Task: estimate the mBJ result for trigonal SnPtS4 (P-3m1, no. 164) (ε_biax = +0.75% in the (0001) plane).
Answer: calculated band-gap energy 1.08 eV

Task: estimate the PBE+D3(BJ) result for triclinic SbAsP2 (P1, no. 1) (applied [010]–[100] shear of +6.75%).
Answer: calculated band-gap energy 0.00 eV

Task: estimate the PBEsol result for AgLiS (Cmcm).
Answer: calculated band-gap energy 1.37 eV

Q: What does LDA give for monoclinic SnPSe3 (P21/c, no. 14)?
A: The calculated band-gap energy is 1.05 eV.
As measured, it has a band gap of 1.73 eV (single crystal).

Q: What does optB88-vdW give for orthorhombic SnO (Cmc21, no. 36) (external pressure of 1.5 GPa)?
A: The calculated band-gap energy is 1.11 eV.
As measured, SnO (P4/nmm) at ambient pressure has a band gap of 0.7 eV.

Task: estimate the PBEsol result for monoclinic HfTi3O8 (Cm, no. 8) (+2% (100) biaxial strain, out-of-plane dimension fixed).
Answer: calculated band-gap energy 1.91 eV

Q: What does LDA give for rhombohedral Zn3InGaO6 (R3m, no. 160) (ε_biax = +2.4% in the (0001) plane)?
A: The calculated band-gap energy is 1.21 eV.
Measurements on Zn3InGaO6 (amorphous) find an optical gap of 2.95 eV (298 K, nominal target composition, film Zn content differs, Tauc plot).

Q: What does rev-vdW-DF2 give for cubic Li2RhAl (F-43m, no. 216) (keeping the Li2RhGa lattice)?
A: The calculated band-gap energy is 0.00 eV.

Q: What does HSE06@PBE give for orthorhombic Sb2WO6 (Aea2, no. 41) (+4.5% (010) biaxial strain, out-of-plane dimension fixed)?
A: The calculated band-gap energy is 3.17 eV.
Experimentally, Sb2WO6 (P-1) has a band gap of 2.42 eV (nanostructure, UV-vis absorption edge of a suspension).

Q: What does PBE+D3(BJ) give for monoclinic In6GaAlP8 (Pm, no. 6)?
A: The calculated band-gap energy is 0.84 eV.

Task: estimate the MS2 result for monoclinic In2Ga3AlN6 (Cm, no. 8).
Answer: calculated band-gap energy 0.99 eV

Q: What does r2SCAN give for rhombohedral Zr5Al2C3 (R-3m, no. 166) (uniaxially strained by -1.5% along [11-20])?
A: The calculated band-gap energy is 0.00 eV.

Q: What does AM05 give for monoclinic GeSi8C3 (Cm, no. 8)?
A: The calculated band-gap energy is 0.00 eV.

Task: estimate the PBE result for HfCrTiN3 (Imm2).
Answer: calculated band-gap energy 0.00 eV

Q: What does PBEsol give for rhombohedral MgAl2ZrO6 (R32, no. 155)?
A: The calculated band-gap energy is 3.70 eV.

Task: estimate the WC result for HfZrO4 (P21/c) (-3% biaxial strain in the (001) plane).
Answer: calculated band-gap energy 3.53 eV